Simulation summary

| Crystal | Symmetry | System | Method | Remark | Calculated direct gap Eg,dir [eV] | experimental value |
|---|---|---|---|---|---|---|
| magnesium telluride | - | (010)-oriented film, about 14 Å thick, with Se for the outermost Te | HSE06 hybrid DFT | - | 2.865 | - |
| lead selenide(101̄0) surface | P6₃/mmc, hexagonal | 14.6 Å film | DFT (PBEsol) | doubtful: the gap is so narrow that the bands may be crossed or inverted | 0.033 | bulk PbSe (rocksalt, Fm-3m): smallest direct gap 0.29 eV (300 K) |
| ZrSe₂Cl₂ | C2/m, monoclinic | 2D sheet, 2 layers | HSE06+D3 | - | 2.261 | - |
| barium metavanadate(010) surface | P2₁/c, monoclinic | 10.6 Å film | HSEsol | - | 3.492 | - |
| AuGaS₂(112̄0) surface | R3̄m, rhombohedral | 7.2 Å film | r2SCAN meta-GGA | - | 2.302 | - |
| Ba4SbI5 | C2/m | - | vdW-DF-cx | - | 1.460 | - |
| scheelite-type scandium vanadate(001) surface | - | 13.2 Å film | HSE06 hybrid DFT | - | 4.100 | bulk ScVO4 (I41/amd): optical gap 3.49 eV (77 K, lowest band of the luminescence excitation spectrum) |
| tellurium disulfide | C2, monoclinic | 2D sheet, 1 layer | DFT-LDA | - | 2.079 | - |
| HgZn4SeTe4 | R3m | (11-20) surface, 4.3 Å film | HISS | - | 3.178 | - |
| BaSiSe₃(001) surface | C2/m, monoclinic | 21.3 Å film | HSEsol | - | 3.110 | - |
| InAl3P4 | Cm | (010) surface, 5.9 Å film | DFT (PBEsol) | - | 1.217 | - |
| LiCaGaF₆(112̄0) surface | P312, trigonal | 5.1 Å film | DFT (PBEsol) | - | 5.332 | - |